First-principles data

crystal, symmetry, system, functional, remark, result, observed
Ca3N2, C2/m, "C substituting for N (site 2 of 3), 1 in 12", DFT-r2SCAN, -, theoretical widest gap near the Fermi level 0.912 eV; theoretical gap between filled and empty levels 0.912 eV, "undoped Ca3N2 (α, anti-bixbyite, Ia-3): band gap = 1.55 eV"
Al₄CO₄, "Cmc2₁, No. 36", "Br substituting for C (Br_C), sublattice concentration 1/6", DFT-HSE06, -, theoretical widest gap near the Fermi level 2.117 eV; theoretical gap between filled and empty levels 1.944 eV; net spin moment of the cell 1 μB; largest spin moment on one atom 0.085 μB, -
ordered Mg₀.₅Hg₀.₅S, "P1, No. 1", "Zn substituting for Mg (Zn_Mg) (site 1 of 2), sublattice concentration 1/8", HISS, -, theoretical widest gap near the Fermi level 2.461 eV; theoretical gap between filled and empty levels 2.461 eV, -
indium gallium phosphide (In₄Ga₃P₇), "Cm, No. 8", -, DFT-HSE06, -, theoretical widest gap near the Fermi level 1.464 eV; theoretical gap between filled and empty levels 1.464 eV, -
cesium aluminum selenide (CsAlSe₂), "Ama2, No. 40", "Si substituting for Al (Si_Al), sublattice concentration 1/8", DFT-PBEsol, -, theoretical widest gap near the Fermi level 1.679 eV; theoretical gap between filled and empty levels 0.321 eV, -
beta-MoZnO₄, -, "Rh substituting for Zn (Rh_Zn), sublattice concentration 1/4", DSH, -, theoretical widest gap near the Fermi level 2.015 eV; theoretical gap between filled and empty levels 0.000 eV; net spin moment of the cell 1 μB; largest spin moment on one atom 0.419 μB, "undoped MoZnO4 (P2/c): band gap = 3.17 eV (powder, diffuse reflectance)"
magnesium sulfide (MgS), "Pmmn, No. 59", "neutral vacant Mg site (Vac_Mg) (site 2 of 2), cell size N_atoms = 72", DFT-r2SCAN, -, theoretical widest gap near the Fermi level 3.314 eV; theoretical gap between filled and empty levels 0.000 eV, -
yttrium copper sulfide (YCuS₂), "P2₁/c, No. 14", "Zr substituting for Y (Zr_Y), sublattice concentration 1/8", TPSSh, -, theoretical widest gap near the Fermi level 1.248 eV; theoretical gap between filled and empty levels 0.486 eV; net spin moment of the cell 0.989 μB; largest spin moment on one atom 0.497 μB, -
magnesium iron tantalum oxide (Mg₂FeTaO₆), "R3, No. 146", "neutral vacant Ta site (Vac_Ta), cell size N_atoms = 40", DFT-r2SCAN, not the ground state, theoretical widest gap near the Fermi level 0.765 eV; theoretical gap between filled and empty levels 0.000 eV, -
ordered Cd₀.₅Hg₀.₅Te, "P2₁/c, No. 14", -, evGW0@r2SCAN, -, theoretical widest gap near the Fermi level 1.448 eV; theoretical gap between filled and empty levels 1.448 eV, -
HgZn2Te3, Cm, "Br substituting for Te (site 1 of 6), 1 in 18", DFT-HSE06, -, theoretical widest gap near the Fermi level 1.125 eV; theoretical gap between filled and empty levels 0.000 eV, -
pyrite-type PbO₂, -, "Cu substituting for Pb (Cu_Pb), sublattice concentration 1/8", HSE03, "doubtful: a hybrid seldom loses a moment, so this one has probably kept a false state from its start", theoretical widest gap near the Fermi level 0.274 eV, "undoped PbO2 (β, P42/mnm): optical gap = 1.7 eV"